At the DFT-PBEsol level, a h-BN-type MgO(10-10) slab (slab thickness = 12.1 Å) shows a surface energy of 1.15 J/m². Experimentally, MgO (Fm-3m) has a mean surface energy of 1 J/m² (298 K).
At the PET-OMat-S+D3(BJ) (machine-learned potential) level, an I-on-Te substitution in ordered MoSSe0.5Te0.5 (P3m1) (1 in every 4 substituted) shows a substitution energy of 0.49 eV.
At the DFT-PBEsol level, Mn2TiO4 spinel (Fd-3m) (remark: not the ground state) shows a volume of 11.3 Å³ per atom. When it is measured, the volume is 11.67 Å³/atom (diffraction).
At the optB88-vdW level, a neutral missing Ta atom (site 1 of 3) in ordered Ta0.75Nb0.25S2 (Pmm2) (24-atom cell, chemical potentials of the pure elements) (remark: doubtful: it includes the strain energy of another functional's geometry) shows a formation energy of 5.25 eV.